Calculated properties

Q: What does HSE06 give for a thin (10-11)-oriented layer of AlP3 (thickness of about 10 Å, with substitution of the outermost Al by Ga)?
A: The calculated band gap is 0.5 eV.

Q: What does HSEsol give for IrPt3 in P4/nmm?
A: The calculated band gap is 0.0 eV.

Q: What does TASK give for a (110) slab of Si2CGe in Fmm2 (4.9 Å thick film)?
A: The calculated band gap is 0.4 eV.

Q: What does HSE06+D3(BJ) give for an isolated sheet of At2Br in C2 (2-layer)?
A: The calculated band gap is 1.7 eV.

Task: estimate the HISS result for a (11-20) slab of Ta4Al2CN in P-3m1 (7.5 Å thick film).
Answer: calculated band gap 0.0 eV

Q: What does HSE06 give for Fe4Co2SnSi in P-4m2?
A: The calculated band gap is 0.0 eV.

Q: What does r2SCAN give for a (10-11) film of RuRh (about 9 Å thick ({20-21} on the underlying hexagonal axes), with Co for the outermost Rh)?
A: The calculated band gap is 0.0 eV.

Q: What does HSE12s give for an isolated sheet of SnSe5 in C2/m (2-layer)?
A: The calculated band gap is 1.0 eV.

Q: What does PBEsol give for a (010) slab of rubidium triiodide (RbI3) in Pnma (13.1 Å thick film)?
A: The calculated band gap is 1.8 eV.

Q: What does HSE06 give for a (10-10) slab of Fe2Co3Ga in P-3m1 (3.4 Å thick film)?
A: The calculated band gap is 0.0 eV.

Task: estimate the HSE06 result for a (110) slab of chalcopyrite CdSnSb2 (18.4 Å thick film).
Answer: calculated band gap 0.6 eV

Q: What does PBEsol give for a (110) slab of CaMgGa2 in Fm-3m (7.3 Å thick film)?
A: The calculated band gap is 0.0 eV.

Q: What does PBEsol give for Ta2MnOs in P4/mmm?
A: The calculated band gap is 0.0 eV.

Q: What does PBEsol give for Ti2NbCo4Ag in P2/m?
A: The calculated band gap is 0.0 eV.

Q: What does HSE06 give for a (010) slab of Ga2AlAsTe3 in Cm (6.1 Å thick film)?
A: The calculated band gap is 0.7 eV.

Task: estimate the HSE06 result for a (101) slab of ordered Ba2As0.5P0.5 in P4/mmm (8.8 Å thick film) (remark: doubtful: the gap is so narrow that the bands may be crossed or inverted).
Answer: calculated band gap 0.1 eV

Task: estimate the LDA result for the (10-10) surface of kotulskite (PdTe) in P63/mmc (7.2 Å film).
Answer: calculated band gap 0.0 eV
Experiment gives bulk PdTe (P63/mmc) a band gap of 0 eV (a metal, no gap).

Q: What does optPBE-vdW give for PbGe2Se3 in Cmcm?
A: The calculated band gap is 0.0 eV.

Q: What does HSE06 give for a thin (100)-oriented layer of LaSnO (~10 Å thick, indexed on the ordered crystal's axes, outermost La replaced by Lu)?
A: The calculated band gap is 0.0 eV.

Q: What does HISS give for a thin (10-10)-oriented layer of Hf2Co3Ge (~9 Å thick, indexed on the ordered crystal's axes, outermost Co replaced by Ni)?
A: The calculated band gap is 0.0 eV.

Q: What does PBEsol give for a thin (10-11)-oriented layer of IrRh2In4 (~8 Å thick, indexed on the ordered crystal's axes, outermost In replaced by Al)?
A: The calculated band gap is 0.0 eV.

Task: estimate the vdW-DF3-opt2 result for a (010) slab of In2ZrTe3 in C2/m (6.4 Å thick film).
Answer: calculated band gap 0.0 eV

Q: What does PBEsol+D3 give for Ag4AlGa3S8 in C2?
A: The calculated band gap is 1.4 eV.

Task: estimate the r2SCAN+rVV10 result for La2Co2GeSi in P4mm.
Answer: calculated band gap 0.0 eV

Task: estimate the HSE03 result for a sheet of TaTe3 in P21/m (1 layer).
Answer: calculated band gap 0.0 eV

Task: estimate the GW (G0W0@r2SCAN) result for ordered Al1.5Ga0.5Te5 in Cm.
Answer: calculated band gap 1.5 eV

Task: estimate the HSE06 result for Ag3SiTe4 in Pmn21.
Answer: calculated band gap 0.0 eV

Task: estimate the evGW0@r2SCAN result for CsNaCuP in P21/m.
Answer: calculated band gap 1.2 eV

Task: estimate the HSE06 result for silicon monoselenide (SiSe) in C2/m.
Answer: calculated band gap 0.6 eV

Q: What does r2SCAN-L give for cadmium niobate (Cd2Nb2O7) in C2/m?
A: The calculated band gap is 3.4 eV.

Q: What does vdW-DF2 give for HfTa2WC4 in Cm?
A: The calculated band gap is 0.0 eV.

Task: estimate the HSE06 result for a (110) slab of GeSiC in I41md (14.2 Å thick film).
Answer: calculated band gap 0.5 eV